Computed values

According to DFT (PBE), Mn₄ZnO₈ (#12) has a ΔH_f of -1.60 eV per atom. At the DFT (PBE) level, LaAl₂BiO₆ (#155) shows a ΔH_f of -2.65 eV per atom. At the DFT (PBE) level, CoAuFeGe₂ (#51) shows a ΔH_f of -0.03 eV per atom. According to DFT (PBE), Mn₂Tl₅Ge₅ (#63) has a ΔH_f of 0.14 eV per atom. According to MACE-MPA-0 (machine-learned potential), BaSr2Zr3O9 (P4/mmm) has a ΔH_f of -3.36 eV per atom. At the PET-MAD-S 1.6 (machine-learned potential) level, Cu₃AsS₄ (#215) shows a ΔH_f of -0.05 eV per atom. In experiments on Cu3AsS4 (Pmn21), the formation enthalpy is -172.2 kJ/mol (powder, 298 K, EMF). At the DFT (PBEsol) level, a sheet of CuInTe2 (remark: doubtful: it includes the strain energy of another functional's geometry) shows a ΔH_f of -0.03 eV per atom. At the DFT (PBEsol) level, Ge₃Si₃N₈ (#9) shows a ΔH_f of -0.71 eV per atom. According to rVV10, Nb2TaRu3 (P4/mmm) (remark: doubtful: it includes the strain energy of another functional's geometry) has a ΔH_f of -0.25 eV per atom. At the AM05 level, Pb₂ZrTiO₆ (#123) (initial space group Cmmm) (remark: doubtful: it includes the strain energy of another functional's geometry) shows a ΔH_f of -2.51 eV per atom. At the PET-OMAD-S (machine-learned potential) level, Ti3S4Se2 (P-3m1) (remark: doubtful: it includes the strain energy of another functional's geometry) shows a ΔH_f of -1.28 eV per atom. According to rSCAN, MgCd₂Se₃ (#156) (P3m1-ordered, unlike-pair fraction 17%) (remark: doubtful: it includes the strain energy of another functional's geometry) has a ΔH_f of -0.98 eV per atom. According to rev-vdW-DF2, h-GaTe has a ΔH_f of -0.32 eV per atom. In experiments on GaTe (C2/m), the formation enthalpy is -78.8 kJ/mol (298 K, calorimetry). At the DFT (PBE) level, Zr6CoGa2 (P-62m) shows a ΔH_f of -0.42 eV per atom. At the PET-OMat-S (machine-learned potential) level, InN (P63/mmc) shows a ΔH_f of 0.41 eV per atom. As measured, InN (wurtzite, P63mc) has a formation enthalpy of -0.0997 eV/atom (298 K). At the DFT (PBEsol) level, NaLaZr₂O₆ (#225) (remark: doubtful: it includes the strain energy of another functional's geometry) shows a ΔH_f of -3.19 eV per atom. At the rSCAN level, WMoS₄ (#187) (remark: doubtful: it includes the strain energy of another functional's geometry) shows a ΔH_f of -0.98 eV per atom. At the PET-OMat-S (machine-learned potential) level, Co₂Ru₃Al₅ (#65) shows a ΔH_f of -0.62 eV per atom. According to PET-MAD-S 1.6 (machine-learned potential), Pb₂SbCl (#156) has a ΔH_f of -0.49 eV per atom. At the MACE-MPA-0 (machine-learned potential) level, Mg₃GaAlO₆ (#160) shows a ΔH_f of -2.59 eV per atom. According to DFT (PBEsol), Ga₄P₃N (#215) has a ΔH_f of -0.31 eV per atom. According to PET-OMAD-S+D3(BJ) (machine-learned potential), InGaNAs (P3m1) has a ΔH_f of -0.04 eV per atom. At the DFT (PBEsol) level, SrSnO₃ (#74) (remark: doubtful: it includes the strain energy of another functional's geometry) shows a ΔH_f of -2.34 eV per atom. According to DFT (PBE), Sc3Ni2GeSi2 (Cmcm) has a ΔH_f of -0.88 eV per atom.